Computed values

titanite-type CaGe2O5 in C2/c, monoclinic, at a pressure of 12 GPa by DFT (r2SCAN) -> volume 11 Å³ per atom [measured: CaGe2O5 (P1) at ambient pressure: volume = 11.28 Å³/atom (diffraction)]
PbSrGeSe4 in Ama2, orthorhombic, under +1.2% shear between [100] and [010] by hybrid DFT (HSE06) -> calculated band gap E_g 2.2 eV
Ir2PdSi2 in P-3m1, trigonal by DFT-PBEsol (remark: without LO-TO splitting) -> highest phonon wavenumber at q = 0 (without LO–TO splitting) 360 1/cm
C4H6 in C2/m, -2.25% biaxial strain in the (001) plane by HSE06+D3(BJ) -> calculated band gap E_g 6.1 eV
In2Se in C2/m, monoclinic, +1.2% (100) biaxial strain by WC -> calculated band gap E_g 0.0 eV
Cu4PtRh3 in P2/m, monoclinic by LAK -> electronic DOS in a window of about ±0.2 eV centered on the Fermi energy 0.783 states/eV per atom
C5H5BO4 in P21/c, +1.2% biaxial strain in the (001) plane by HSE06+D3(BJ) -> volume 10 Å³ per atom [measured: unstrained C5H5BO4 (P21/c): volume = 9.85 Å³/atom (100 K, diffraction)]
GaAlNBi in P3m1, trigonal by PET-MAD-S 1.6 (machine-learned potential) -> bulk modulus B_0 65 GPa
Sr2InBi5 in Cmmm by DFT (r2SCAN) -> largest Sr–ligand distance in the first coordination shell 3.681 Å
Al5InP6 in C222, orthorhombic by DFT-PBEsol -> volume 21 Å³ per atom
PdSrO3 in P6_3/mmc, hexagonal by BEEF-vdW -> calculated band gap E_g 1.3 eV
Ag4Au5Sb in P3m1, trigonal by PBEsol+D3 -> electronic DOS in a window of about ±0.2 eV centered on the Fermi energy 0.271 states/eV per atom
Al2FeTa6 in P-62m, hexagonal by DFT (LDA) -> electronic DOS in a window of about ±0.2 eV centered on the Fermi energy 0.665 states/eV per atom
CsKTl2Se4 in I4 by DFT-PBEsol -> volume 31 Å³ per atom
Na2GaI3 in C2/m, C2/m order by hybrid DFT (HSE06) -> ρ 3.901 g/cc, mean nearest-neighbor separation 3.253 Å, unit-cell parameter a 8.026 Å, lattice parameter b 13.90 Å, lattice parameter c 8.037 Å, β angle of the conventional unit cell 109.5 deg
Sc5RbTe4Se4 in Cm, monoclinic, under biaxial strain of +3.6% in the (001) plane, other dimensions fixed by CHGNet 0.3.0+D3(BJ) (machine-learned potential) -> E(ε) − E(0) 12.65 meV atom⁻¹, mean biaxial stress (tension positive) 1.890 GPa
ordered W1.5Mo1.5Pt in P-4m2, tetragonal, -2.4% (001) biaxial strain by optPBE-vdW -> electronic DOS in a window of about ±0.2 eV centered on the Fermi energy 0.832 states/eV per atom, E(ε) − E(0) 16.79 meV atom⁻¹, mean biaxial stress (tension positive) -7.174 GPa
C12H36Br2P4Tc in I-42m, tetragonal, at a pressure of 1 GPa by hybrid DFT (HSE06) -> maximum local spin moment 0.861 μB
Sc3LaSe6 in Imm2, orthorhombic by HSEsol -> calculated band gap E_g 1.4 eV
Al2NiCuCo4 in Cmmm, orthorhombic by DFT-PBEsol -> magnetization M 0.6 μB/atom
1T-MoSe2 by vdW-DF-C09 -> electronic DOS in a window of about ±0.2 eV centered on the Fermi energy 0.399 states/eV per atom, mean Fermi speed 3.740 10⁵ m/s
Pd3LuB in Pm-3m, cubic by PET-OMat-S (machine-learned potential) -> volume 16 Å³ per atom [measured: volume = 13.68 Å³/atom (diffraction)]
Cu4BeS5 in R3m, rhombohedral, +0.5% (11-20) biaxial strain by MACE-MPA-0 (machine-learned potential) -> volume 17 Å³ per atom
Sc4CAs2 in I4/mmm by r²SCAN+SOC -> volume 19 Å³ per atom
SrHOF in P6_3mc, hexagonal by MVS -> CBM effective mass 0.52 mₑ
Ni3Co in P-6m2, hexagonal, under biaxial strain of +1.5% in the (0001) plane, other dimensions fixed by DFT (LDA) -> magnetization M 0.9 μB/atom [measured: unstrained Co0.25Ni0.75 (alloy, Fm-3m): saturation moment per atom = 0.89 μB]
ordered Sn0.1875Ge0.75Si0.0625 in P3m1, trigonal by hybrid DFT (HSE06) (remark: doubtful: it includes the strain energy of another functional's geometry) -> E_f 0.1 eV atom⁻¹
Sr2PtAuGa12 in I4/mmm, +2% biaxial strain in the (100) plane by DFT (r2SCAN) -> electronic DOS in a window of about ±0.4 eV centered on the Fermi energy 0.273 states/eV per atom, E(ε) − E(0) 5.588 meV atom⁻¹, mean biaxial stress (tension positive) 2.240 GPa
Si2GeO6 in C222, orthorhombic by DFT (LDA) (remark: doubtful: it includes the strain energy of another functional's geometry) -> E_f -2.6 eV atom⁻¹
MnPbLi2Cl6 in P-1, triclinic, ferromagnetic alignment by DFT (r2SCAN) -> volume 24 Å³ per atom
SnHgAg2S2Se2 in Cm, monoclinic by r²SCAN+D3(BJ) (remark: doubtful: it includes the strain energy of another functional's geometry) -> energy relative to the ordered Fmm2 structure -0.967 meV atom⁻¹
Cu2Al3 in P-3m1, +1.6% biaxial strain in the (10-10) plane, other dimensions held by MN15-L -> electronic DOS in a window of about ±0.2 eV centered on the Fermi energy 0.231 states/eV per atom